Simulation summary

monoclinic Na₂ZnO₂ (P2₁/c) by hybrid DFT (HSE06) → calculated widest gap near the Fermi level 3.086 eV, calculated gap between filled and empty levels 3.086 eV
orthorhombic Ag₂FeGeSe₄ (Pmn2₁), neutral native Ge interstitial, 32-atom simulation cell by hybrid DFT (HSE06) → calculated widest gap near the Fermi level 0.238 eV, calculated gap between filled and empty levels 0.000 eV
Ga2AlP3 (Cc), neutral Al-on-Ga antisite (site 1 of 2), 48-atom cell by DD-r²SCANH → calculated widest gap near the Fermi level 2.544 eV, calculated gap between filled and empty levels 2.544 eV
trigonal KGaPH (P3m1), N-on-P substitution, 1 out of 9 by TM → calculated widest gap near the Fermi level 1.391 eV, calculated gap between filled and empty levels 1.391 eV
triclinic Hf₅S₄Se₆ (P1̄) by PBE0 → calculated widest gap near the Fermi level 1.998 eV, calculated gap between filled and empty levels 1.998 eV [observed: HfS0.8Se1.2 (alloy, CdI2-type layered hexagonal, P-3m1): band gap = 1.54 eV (300 K, optical absorption)]
JBW zeolite silica by evGW@r²SCAN → calculated widest gap near the Fermi level 9.586 eV, calculated gap between filled and empty levels 9.586 eV [observed: SiO2 (phase not stated): band gap = 9.0 eV (indirect)]
trigonal Mg₂Zn₄S₅Te (P3), neutral Zn monovacancy (next to 4 S), 36-atom simulation cell by DFT (r2SCAN) → calculated widest gap near the Fermi level 2.914 eV, calculated gap between filled and empty levels 0.000 eV
tetragonal Ba₂GeTe₂F₂ (P4̄m2), S-on-Te substitution, 1 out of 8 by hybrid DFT (HSE06) → calculated widest gap near the Fermi level 0.871 eV, calculated gap between filled and empty levels 0.871 eV
rhombohedral GeSi₆ (R3̄m), Sn-on-Ge substitution, 1 out of 8 by hybrid DFT (HSE06) → calculated widest gap near the Fermi level 1.031 eV, calculated gap between filled and empty levels 1.031 eV
hexagonal SrAl₂P₂ (P6₃/mmc), Pb-on-Al substitution, 1 out of 12 by r²SCAN50 (remark: doubtful) → calculated widest gap near the Fermi level 0.852 eV, net spin moment of the cell 0.500 μB, largest spin moment on one atom 0.025 μB
monoclinic Hg₂Zn₂STe₃ (Cm) by hybrid DFT (HSE06) → calculated widest gap near the Fermi level 0.660 eV, calculated gap between filled and empty levels 0.660 eV
tetragonal Cu₂HgSnTe₄ (I4̄2m), Zn-on-Hg substitution, 1 out of 4 by hybrid DFT (HSE06) → calculated widest gap near the Fermi level 0.351 eV, calculated gap between filled and empty levels 0.351 eV